PBE gives the (001) facet of Ag$_{4}$Ba$_{5}$Ge$_{4}$ (Immm, #71) a work function Φ of 1.9 eV.
Our DFT code (r2SCAN) predicts that GaSb doped to 10^19.55 cm⁻³ with beryllium and grown at 500 °C with the anion chemical potential a fraction 0.7 of the way from the anion-poor to the anion-rich limit (remark: an upper limit) has a log10 of the compensating charge density in cm⁻³ of 12.
r2SCAN predicts that the (14$\bar{5}$0) facet of Pt$_{4}$Er$_{3}$ (R$\bar{3}$, #148) has a work function Φ of 3.8 eV.
HSE06 gives Sr3Sn2O7 (I4/mmm) a computed energy band gap of 3.9 eV.
Our DFT code (PBE, five facets) predicts that ZrOs (B2) at Os richness 0.25 has a surface energy (mean) of 1.67 J m-2, an A$_{100}$/A$_{total}$ of 29.5 % and a mean electron work function of 3.29 eV.
a learned potential, on a structure that the potential relaxed and DFT didn't predicts that AlBeNi$_{3}$Si (Cmcm, #63) has a volume after relaxation with a machine-learning interatomic potential instead of DFT of 10.53 Å^3/atom, an E$_{f}$ (MLIP energy and geometry, not DFT-relaxed) of -0.535 eV atom⁻¹ and a ΔE$_{MLIP}$ vs. competing phases (MLIP-relaxed, not DFT-relaxed) of 34 meV per atom.
HSE06 with spin-orbit coupling predicts that ReSiB$_{2}$P$_{3}$ (P6$_{3}$mc, #186) has an E$_{g}$,dir − E$_{g}$ (HSE06+SOC) of 0.15 eV and a decrease in the HSE06 bandgap on including SOC of 0.05 eV.
VASP (PBEsol with hybrid band edges) gives 10^19.92 cm⁻³ Ga-doped Ge after growth at 720 °C in 10^−1 bar of hydrogen followed by an anneal at 300 °C (remark: in holes, at the solubility limit) a log10 of the doping limit in cm⁻³ of 20.51.
r2SCAN+U predicts that braunite (Mn$_{7}$SiO$_{12}$) has a mean atomic volume of 11 Å^3/atom. In experiments on it, the volume is 10.38 Å³/atom (diffraction).
r2SCAN+rVV10 gives CsPt5GaBi2 (P4/mmm) a heat of formation of -0.4 eV atom⁻¹.
r2SCAN+rVV10 predicts that Sc$_{2}$SrSe$_{4}$ (Pnma, #62) has a density of 4.78 g/cc, a formation energy with respect to competing phases of -28 meV per atom and an atomisation energy per atom of 5.15 eV atom⁻¹.
PBE predicts that the dimerized surface with F–Si(O)–CH$_{2}$–Si–F units has a sum of the strain and steric energies of 0.98 eV per dimer and an ionization energy E$_{I}$ of 5.47 eV.
r2SCAN gives a neutral N vacancy in Ni$_{2}$Th$_{2}$CmN$_{5}$ (Immm, #71) a vacancy-induced Δμ$_{tot}$ of -1.22 μB.
r2SCAN gives the (001) surface of La3Au2Si2 (Immm) a surface energy per unit area of 0.6 J m-2.
r2SCAN predicts that InO$_{2}$H$_{2}$F (Cc, #9) has a heat of formation of -1.7 eV atom⁻¹.
r2SCAN gives a H interstitial defect in Cu$_{4}$NiLa (Cmmm, #65) a binding energy of a single interstitial H atom of 0.22 eV, a relaxation volume Ω$_{rel}$ of an interstitial hydrogen atom of 2.6 Å³ and a M$_{tot}$(host cell + one H atom) − M$_{tot}$(host cell) of 0.00 μB.